Computed values

Mn3ZnN (space group No. 221) by DFT-PBE (remark: not the ground state) => magnetic moment 0.8 Bohr magnetons per atom
nickel thiogallate (NiGa2S4) (space group No. 12), uniaxially strained by +0.5% along [010] by rev-vdW-DF2 => magnetic moment 0.0 Bohr magnetons per atom
Ca2RuNbO6 (space group I4/m) by DFT-r2SCAN => magnetic moment 0.1 Bohr magnetons per atom
NaV2O5 (space group No. 59), initial space group Pmmn by r2SCAN+rVV10 => magnetic moment 0.1 Bohr magnetons per atom
TiWCo3Ni3 (space group Pmm2), on the lattice of TiWRu3Ni3 by DFT-PBE => magnetic moment 0.1 Bohr magnetons per atom
SrMnTiSe4 (space group Imma), +1.5% biaxial strain in the (001) plane by DFT-PBEsol => magnetic moment 0.7 Bohr magnetons per atom
Ba2CoWO6 (space group Fm-3m), -1.5% biaxial strain in the (001) plane by DFT-PBEsol => magnetic moment 0.3 Bohr magnetons per atom; vs lab value: unstrained Ba2CoWO6 (Fm-3m): saturation moment per atom = 0.21 μB (in a saturating field, 1.6 K, pulsed-field magnetization)
Fe5Co3Pd2 (space group P4/mmm) by DFT (LDA) => magnetic moment 1.9 Bohr magnetons per atom
Mg3CoSi2O8 (space group No. 74) by PBE+U => magnetic moment 0.2 Bohr magnetons per atom
manganous chloride (MnCl2), free-standing 2D crystal, fixed MgCl2 cell by DFT-PBE => magnetic moment 1.7 Bohr magnetons per atom
Co5CuSn2 (space group No. 25) by DFT (LDA) => magnetic moment 0.6 Bohr magnetons per atom
CrTiNbN3 (space group No. 164) by RPBE => magnetic moment 0.4 Bohr magnetons per atom